Calculated properties

r2SCAN+rVV10 gives copper mercury aluminum sulfide (CuHg2AlS4) [I-42m] a density of 5.96 g/cm³, an energy above competing phases of 35 meV/atom and a cohesive energy of 3.28 eV/atom. r2SCAN predicts that the (11-21) surface plane of tantalum digermanide [P6222] has a work function of 4.4 eV. r2SCAN gives intermetallic BaPd2Ga [Pmmn] a resistivity at 300 K of a square wire 8 nm wide in r2SCAN, with any correction for spin-orbit coupling of 24.6 μΩ cm, a Drude lifetime of the electrons at 300 K in r2SCAN, with any correction for spin-orbit coupling of 16.4 fs, a phonon-limited resistivity at 77 K by Ziman's formula in r2SCAN, with any correction for spin-orbit coupling of 3.42 μΩ cm, a plasma energy in r2SCAN of 4.19 eV, a rise of the phonon-limited resistivity with temperature at 300 K in r2SCAN, with any correction for spin-orbit coupling of 0.347 % per K and a ratio of the highest to the lowest resistivity by direction in r2SCAN, with any correction for spin-orbit coupling of 6.65. r2SCAN+U predicts that copper vanadium oxide (CuV5O12) [C2] has a shear modulus of 31 GPa and a Young's modulus of 79 GPa. Boltzmann equation in the hybrid HSE06 gives Ca2HfO4 [Pbam] a share of the lattice thermal conductivity that is tunnelling between modes at 300 K by the Boltzmann equation in HSE06 of 4.60 %, a ratio of the best direction's lattice thermal conductivity to the worst's at 300 K by the Boltzmann equation in HSE06 of 2.40, a lattice thermal conductivity in its worst direction at 300 K by the Boltzmann equation in HSE06 of 5.82 W/(m K), a mean width of the phonons, as a share of their frequency, at 300 K by the Boltzmann equation in HSE06 of 2.01 % and a mean lattice thermal conductivity in HSE06 at 300 K of 8.67 W/(m K). r2SCAN+rVV10 predicts that the (001) surface plane of rubidium sodium oxide (RbNaO) [P4/nmm] has an ionization potential of 1.7 eV. r2SCAN+rVV10 predicts that BiNiSe [P213] has a net moment of 0.0 μB per atom. r2SCAN gives calcium iridium oxide (Ca3Ir2O9) [R-3c] a computed band gap of 0.9 eV. r2SCAN predicts that intermetallic LaY2Co [Pnma] has a largest atomic moment of 0.03 μB, a magnetisation of 0.02 T and a size of the spin polarisation at Fermi level of 46 %. r2SCAN predicts that potassium scandium oxide (KScO2) [R-3m] has a lattice thermal conductivity along a at 300 K by the Boltzmann equation in r2SCAN of 11.31 W/(m K), a lattice thermal conductivity along b at 300 K by the Boltzmann equation in r2SCAN of 11.31 W/(m K), a lattice thermal conductivity along c at 300 K by the Boltzmann equation in r2SCAN of 7.17 W/(m K), a free path beyond which half of the heat is carried at 300 K by the Boltzmann equation in r2SCAN of 15.8 nm, a mean lattice thermal conductivity with one isotope of each element at 300 K by the Boltzmann equation in r2SCAN of 10.00 W/(m K) and a share of the heat-carrying phonons' scattering that is by four-phonon collisions at 300 K by the Boltzmann equation in r2SCAN of 7.2 %. r2SCAN gives scandium iridium silicide (Sc3IrSi3) [Pnma] a density of 5.73 g/cm³, an energy above competing phases of -14 meV/atom, a cohesive energy of 5.78 eV/atom and a states at Fermi level of 0.48 per eV per atom. r2SCAN gives the (101) surface plane of Tl2SeBr4 [I4/mmm] a surface energy of 0.1 J/m². Boltzmann equation in r2SCAN, with N's mass set to 92.9 gives Nb3SiN [Cmcm] (temperature: 300, grain: 20, mass of: N, mass: 92.9) a mean width of the phonons, as a share of their frequency, at 300 K by the Boltzmann equation in r2SCAN, with one element's mass changed of 0.47 %, a share of the lattice thermal conductivity that is tunnelling between modes at 300 K by the Boltzmann equation in r2SCAN, with one element's mass changed of 0.80 %, a share of the heat-carrying phonons' scattering that is by four-phonon collisions at 300 K by the Boltzmann equation in r2SCAN, with one element's mass changed of 4.3 % and a free path beyond which half of the heat is carried at 300 K by the Boltzmann equation in r2SCAN, with one element's mass changed of 41.4 nm. linear response in r2SCAN predicts that thulium monophosphide [Fm-3m] has an electron-phonon coupling λ of 0.10. r2SCAN gives the (210) surface plane of KHg(OCN)3 [Pnma] a surface energy of 0.1 J/m². r2SCANh predicts that stannite Cu2ZnSiTe4 [I-42m] has a net moment of 0.0 μB per atom. G₀W₀@r2SCAN predicts that intermetallic HfCd [P4/nmm] has a lifetime of electrons at 2 eV by G0W0 of 7.3 fs, an inelastic mean free path of electrons at 2 eV by G0W0 of 3.8 nm, an inelastic mean free path of electrons at 5 eV by G0W0 of 0.7 nm, a lifetime of holes at 2 eV by G0W0 of 4.0 fs and an inelastic mean free path of holes at 2 eV by G0W0 of 1.9 nm. r2SCAN gives the (010) surface plane of intermetallic Er2Pd3Ga5 [Cmc21] a surface energy of 1.2 J/m². optB86b-vdW predicts that monoclinic disilver carbonate has a volume of 13 Å³ per atom. In the lab, it shows a volume of 12.57 Å³/atom (diffraction). r2SCAN gives thorium tantalum oxide (ThTa2O7) [C2/m] a density of 9.37 g/cm³, an energy above competing phases of -18 meV/atom and a cohesive energy of 7.61 eV/atom. HSE06 without dispersion (on r2SCAN+D4's structures) predicts that orthorhombic germanium(II) sulfide (scheme: MBD-FI, parts: layers) has an exfoliation energy in HSE06 without a dispersion term of 7.6 meV/Å². r2SCAN gives LaOsO3 [Pnma] (remark: the magnetic order is undecided) a largest atomic moment of 0.50 μB, a magnetisation of 0.18 T, a size of the spin polarisation at Fermi level of 79 % and a lead of parallel spins over the best other order of 1 meV per magnetic atom. r2SCAN+rVV10 gives K3HfS3 [C2/m] a net moment of 0.0 μB per atom. r2SCAN predicts that Bi6O8S [R-3] has a volume of 19 Å³ per atom.